Calculated properties

Task: estimate the DFT (PBE) result for LaYTaNbO8 in P2, monoclinic.
Answer: average volume per atom 13.3 Å^3/atom

Task: estimate the DFT (PBE) result for Sr3NbHf2O9 in P4/mmm (remark: doubtful).
Answer: near-Fermi-level density of states (DOS, window half-width ≈ 0.4 eV) 0.155 states/eV per atom

Task: estimate the DFT (PBEsol) result for NaCuO in I4/mmm, tetragonal (-1% isotropic strain within the (001) plane).
Answer: average volume per atom 14.7 Å^3/atom
As measured, unstrained NaCuO (I4/mmm) has a volume of 15.27 Å³/atom (diffraction).

Q: What does DFT (PBEsol) give for cubic hafnium(IV) oxide?
A: The mass density is 10.90 g/cm3, the average nearest-neighbor distance is 2.184 angstrom, the a is 5.044 angstrom and the smallest separation between any hafnium atom and another atom is 2.184 angstrom.
Experiment gives it a density of 10.3 g/cm³ (fluorite, high-temperature phase) and a = 5.12 Å (fluorite).

Q: What does DFT (PBE) give for aluminium antimonate in P3121, trigonal?
A: The average volume per atom is 16.4 Å^3/atom.

Task: estimate the r2SCAN+D3(BJ) result for ordered Zr0.5Ti0.5Se2 in P2/m, monoclinic (+1.2% isotropic strain within the (100) plane).
Answer: a 6.043 angstrom, b 3.715 angstrom, lattice parameter c 6.437 angstrom, mass density 5.229 g/cm3, average nearest-neighbor distance 2.599 angstrom and minimum first-shell coordination distance d_min of Zr 2.677 angstrom

Q: What does rev-vdW-DF2 give for calomel (mercury monochloride) (-1% isotropic strain within the (100) plane)?
A: The average volume per atom is 27.5 Å^3/atom.
Experimentally, unstrained HgCl (I4/mmm) has a volume of 27.35 Å³/atom (diffraction).

Q: What does PBE+D3(BJ) give for ordered W0.75Mo0.25Se2 in P-6m2, hexagonal?
A: The average volume per atom is 19.8 Å^3/atom.

Q: What does PBE+U give for CaCo3Ti4O12 in Im-3?
A: The magnetization M is 0.45 μ_B/atom.

Task: estimate the DFT (r2SCAN) result for Heusler TiCo2Sn in Fm-3m, cubic (remark: doubtful: the average over energy may be far from the value at the Fermi level itself, and can even change the other way).
Answer: DOS spin polarization near E_F 99.17 %

Task: estimate the PET-MAD-S 1.6 (machine-learned potential) result for AuCuSn2 in P-3m1, trigonal (-1.6% isotropic strain within the (0001) plane).
Answer: average volume per atom 20.3 Å^3/atom

Q: What does DFT (PBE) give for HfZr2GeO8 in Pmm2?
A: The formation energy is -2.81 eV atom⁻¹.

Q: What does r2SCANh give for pre-perovskite lead(II) titanate in I4/m, tetragonal?
A: The computed E_g^dir is 3.514 eV.

Task: estimate the hybrid DFT (HSE06) result for Ge2HfTiO6 in P4/mmm.
Answer: computed band-gap energy 2.37 eV

Task: estimate the DFT (PBEsol) result for ZrAg in R-3m, rhombohedral.
Answer: formation energy 0.06 eV atom⁻¹

Q: What does DFT-LDA give for TaNi3 in I4/mmm (on the lattice of TaPd3)?
A: The computed band-gap energy is 0.00 eV.

Task: estimate the DFT (PBE) result for In2TiMoO6 in P4/mmm.
Answer: mass density 6.241 g/cm3, average nearest-neighbor distance 2.114 angstrom, a 3.958 angstrom, lattice parameter c 7.972 angstrom and ⟨d_NN⟩ (In site, 4-fold coordination) 2.697 angstrom

Task: estimate the GW (G0W0@PBE) result for zinc-blende beryllium monosulfide in F-43m, cubic.
Answer: computed E_g^dir 7.369 eV

Q: What does PW91 give for cobalt metal in Fm-3m, cubic (alternating spin-up and spin-down (001) planes)?
A: The near-Fermi-level density of states (DOS, window half-width ≈ 0.4 eV) is 2.301 states/eV per atom and the largest on-site spin moment is 0.000 Bohr magnetons.
When Co (cubic close-packed (fcc), nanocrystalline, Fm-3m) is measured, the ordered moment is 1.8 μB (film, 21.6 nm, for Co, 300 K, SQUID magnetometry).

Task: estimate the vdW-DF-C09 result for c-zirconium(IV) oxide.
Answer: average volume per atom 10.9 Å^3/atom
When it is measured, the volume is 10.99 Å³/atom (diffraction).

Task: estimate the PET-OMat-S (machine-learned potential) result for rock-salt indium mononitride.
Answer: polycrystalline shear modulus in the Voigt-Reuss-Hill approximation 90.39 GPa, polycrystalline Young's modulus (Hill) 225.9 GPa, ΔE relative to the WZ phase 217.6 meV/atom, ν_H 0.249, polycrystalline longitudinal sound velocity 5.758 km/s and aggregate shear-wave velocity V_S 3.327 km/s

Task: estimate the DFT (PBEsol) result for iodic anhydride in P21/c, monoclinic (-1.5% isotropic strain within the (010) plane).
Answer: average volume per atom 14.8 Å^3/atom

Task: estimate the HSEsol result for disilicon dinitride oxide in Cmc21, orthorhombic.
Answer: computed E_g^dir 6.474 eV

Q: What does GFN1-xTB (tight binding) give for ordered GaP0.2As0.8 in I-4m2, tetragonal?
A: The polycrystalline shear modulus in the Voigt-Reuss-Hill approximation is 29.97 GPa, the polycrystalline Young's modulus (Hill) is 76.79 GPa, the elastic modulus C11 is 103.2 GPa, the elastic modulus C12 is 27.91 GPa, the elastic modulus C13 is 44.10 GPa and the elastic modulus C33 is 87.37 GPa.